Computed values

With PBE, we obtain for the (101) ordered Mg$_2$Si$_{0.5}$Ge$_{0.5}$ surface in P4/mmm (7.2 Å film) an ionization potential of 3.41 eV.

With PBEsol, we obtain for the (110) zincblende Sn$_{0.5}$Ge$_{0.5}$ surface (6.5 Å film, hydrogen-capped) an ionization potential of 4.60 eV.

With PBEsol, we obtain for a (11$\bar{2}$0)-oriented film of InAl$_2$N$_3$ (about 10 Å thick (on the ordered crystal's own axes), with Y for the outermost In) an ionization potential of 4.06 eV.

Calculations on the (010) NbVO$_5$ surface in Cm (9.3 Å film) with HSE06 yield an ionization potential of 7.71 eV.

With rVV10, we obtain for a (110) slab of stishovite (silica) (5.9 Å film) an ionization potential of 8.23 eV. Experiment gives SiO2 (amorphous) an ionisation energy of 9.4 eV.

Calculations on a (10$\bar{1}$0)-oriented film of gallium nitride (GaN) (about 14 Å thick) with PBE yield an ionization potential of 5.73 eV.

With HSE06, we obtain for a nanosheet of GeTiO$_3$ in R$\bar{3}$ (2 layers) an ionization potential of 5.86 eV.

Calculations on a sheet of HfZrS4 in C2/m (2 layers) with LDA yield an ionization potential of 6.50 eV.

With HSE06, we obtain for the (001) surface of AlN in Fm-3m (8.1 Å film) an ionization potential of 5.62 eV. In the lab, AlN (P63mc) shows an ionisation energy of 9.5 eV (air-exposed epitaxial film, unchanged after sputter and anneal, synchrotron ARUPS).

With HSE06, we obtain for a sheet of Bi2Te2Se in R-3m (3 layers) an ionization potential of 5.22 eV.

With PBEsol, we obtain for the (110) surface of NaLiCl2 in P4/mmm (5.4 Å film) an ionization potential of 6.95 eV.

With PBEsol, we obtain for the (001) Sr$_2$PdO$_3$ surface in Immm (12.7 Å film) an ionization potential of 2.82 eV.

With LDA, we obtain for a nanosheet of 3R-molybdenum disulfide (2 layers) (remark: doubtful) an ionization potential of 5.54 eV. Experimentally, MoS2 (2H monolayer, P63/mmc) has an ionisation energy of 6.02 eV (monolayer, UPS).

With HSE06@PBE, we obtain for the (100) MgAs$_2$O$_6$ surface in P4$_2$/mnm (8.9 Å film) an ionization potential of 9.60 eV.

Calculations on the (10-10) surface of 4H-ZnS in P63mc (13.3 Å film) with PBE yield an ionization potential of 5.82 eV. In the lab, ZnS (phase not stated) shows an ionisation energy of 7.5 eV (photothreshold).

With PBE+D3(BJ), we obtain for the (11$\bar{2}$0) SnPbGe$_2$ surface in P3m1 (4.5 Å film) an ionization potential of 4.59 eV.